How well do first-principles methods describe Mn3Si2Te6 (P-31c)?

Highest zone-center phonon (calculated without LO-TO splitting). In the lab it is 486.7 cm⁻¹ (trigonal P-31c, single crystal, 100 K, polarised Raman). Calculations give 481 cm⁻¹ with r2SCAN+rVV10.

Debye temperature. In the lab it is 159 K (trigonal, single crystal, calorimetric, heat-pulse relaxation calorimetry). Calculations give 233 K with r2SCAN+rVV10.

Lattice thermal conductivity at 300 K. Experiment gives 1.76 W/(m K) (thermal conductivity, in the basal plane, 300 K, PPMS four-probe thermal transport). Calculations give 1.3 W/(m K) with r2SCAN+rVV10.